trigonal Al₂PSb (P3m1), at 4 GPa
functional: LDA
theoretical Eg^dir: 0.314 eV

cubic CdSe (F4̄3m), +2% biaxial strain in the (110) plane
functional: bond-order (force field)
energy difference ΔE with respect to the unstrained lattice: 5.980 meV/atom
average in-plane normal stress (+ tensile, − compressive): 1.723 GPa

rhombohedral NaGeP (R3m)
functional: N12
bulk modulus K: 42 GPa

monoclinic Pt₄Sc₄GdLaMg₂ (C2/m)
functional: r2SCAN
cell volume per atom: 21.3 A^3/atom

10H-SiC (P3m1), at 12 GPa
functional: r2SCAN
cell volume per atom: 9.8 A^3/atom
experiment: SiC (P3m1) at ambient pressure: volume 10.34 Å³/atom (diffraction)

HfTiVN3 (P3m1), +0.8% biaxial strain in the (0001) plane
functional: HSE06
DOS within ~0.2 eV of EF: 0.368 states/eV per atom
energy difference ΔE with respect to the unstrained lattice: 1.977 meV/atom
average in-plane normal stress (+ tensile, − compressive): 3.976 GPa

rhombohedral HgPb₄STe₄ (R3m)
functional: TPSS
theoretical Eg^dir: 0.763 eV

bcc Rb
functional: PBEsol
bulk modulus K: 3 GPa
experiment: bulk modulus 2.6 GPa (cubic, 298 K)

tetragonal PdTi (P4/nmm), on the lattice of TiAg
functional: revTPSS
theoretical Eg: 0.00 eV

tetragonal AlMoN₂ (I4₁/amd)
functional: r2SCAN
cell volume per atom: 9.3 A^3/atom

NaAgAsCl6 (C2)
functional: r2SCAN
min. optical phonon freq. at Γ (imag. as negative): 45.87 cm^-1

tetragonal Ta₂CuSb₃ (P4̄m2)
functional: r2SCAN
remark: without LO-TO splitting
top zone-centre optical mode: 197 cm^-1

orthorhombic InS (Pnnm), -0.5% biaxial strain in the (001) plane
functional: r2SCAN
lattice constant a: 4.672 Å
b-axis length: 10.62 Å
c-axis length: 3.972 Å
crystal density: 4.951 g/cm3
average nearest-neighbor distance: 2.519 Å
shortest bond length from S to its first coordination sphere: 2.519 Å
experiment: InS (Pnnm): a = 4.443, b = 10.642, c = 3.94 Å (diffraction, on the paper's own axes); unstrained InS (orthorhombic, Pnnm): density 5.2 g/cm³ (298 K)

KP3 (I4/mcm)
functional: MACE-MPA-0 (machine-learned potential)
cell volume per atom: 30.2 A^3/atom

tetragonal YMg₆Sc (P4/mmm)
functional: PET-MAD-S 1.6 (machine-learned potential)
Voigt–Reuss–Hill shear modulus: 15.76 GPa
modulus of elasticity (Hill average): 41.89 GPa
elastic constant C11: 78.47 GPa
elastic constant C12: 4.81 GPa
elastic constant C13: 39.11 GPa
elastic constant C33: 44.27 GPa

tetragonal HgMgS₂ (I4₁/amd)
functional: BEEF-vdW
remark: without LO-TO splitting
top zone-centre optical mode: 251 cm^-1

trigonal Bi₂GaIn (P3m1)
functional: PBEsol
remark: without LO-TO splitting
top zone-centre optical mode: 174 cm^-1

CaAgRhH6 (F-43m), +1.5% uniaxial strain along [001], other dimensions held
functional: r2SCAN
average nearest-neighbor distance: 1.837 Å
shortest bond length from Rh to its first coordination sphere: 1.652 Å
maximum distance from Rh to its first-shell neighbors: 1.654 Å

rhombohedral Hf₃Ge₃N₈ (R3̄m), -3% biaxial strain in the (11-20) plane
functional: HSE06
theoretical Eg^dir: 2.717 eV

monoclinic Tl₂SrBa₂AsP₃ (Cm), on the lattice of Ba2SrIn2AsP3
functional: r2SCAN
remark: doubtful: the gap is so narrow that the bands may be crossed or inverted
theoretical Eg: 0.11 eV

trigonal Sn₂MoSc₃N₂ (P3m1)
functional: WC
remark: doubtful: it includes the strain energy of another functional's geometry
formation energy: -1.14 eV per atom

MgMnPt2 (Pmmm), +0.75% uniaxial strain along [110]
functional: r2SCAN
DOS within ~0.4 eV of EF: 0.281 states/eV per atom
highest Gamma-point phonon wavenumber of the calculated cell: 299.9 cm^-1
largest on-site spin moment: 4.214 μ_B
energy difference ΔE with respect to the unstrained lattice: 0.340 meV/atom
uniaxial stress (+ tensile, − compressive): 1.089 GPa

cubic Ni₇Ge (Fm3̄m), +3.6% biaxial strain in the (001) plane
functional: HSE12
remark: doubtful
min. optical phonon freq. at Γ (imag. as negative): 110.0 cm^-1

tetragonal Ti₂SiGeO₈ (I4̄m2), on the lattice of Hf2SiGeO8
functional: HSE06
remark: without LO-TO splitting
top zone-centre optical mode: 895 cm^-1